How well do first-principles methods describe BaZnP2O7 (P-1)?

### Volume
| source | value | notes |
|---|---|---|
| revPBE | 14.82 Å³/atom | calculated |
| r²SCAN+rVV10 | 12.81 Å³/atom | calculated |
| HSE06+D3 | 12.74 Å³/atom | calculated |
| r²SCAN+D4 | 12.9 Å³/atom | calculated |
| DFT (PBE) | 13.83 Å³/atom | calculated |
| DFT (LDA) | 12.4 Å³/atom | calculated |
| r²SCANh | 13.05 Å³/atom | calculated |
| r²SCAN+D3 | 12.87 Å³/atom | calculated |
| revPBE+D3 | 13.13 Å³/atom | calculated |
| PBE+D3 | 13.16 Å³/atom | calculated |
| DFT (PBEsol) | 13.03 Å³/atom | calculated |
| PBE0 | 13.37 Å³/atom | calculated |
| hybrid DFT (HSE06) | 13.41 Å³/atom | calculated |
| DFT (r2SCAN) | 13.11 Å³/atom | calculated |
| experiment | 13.01 Å³/atom | diffraction |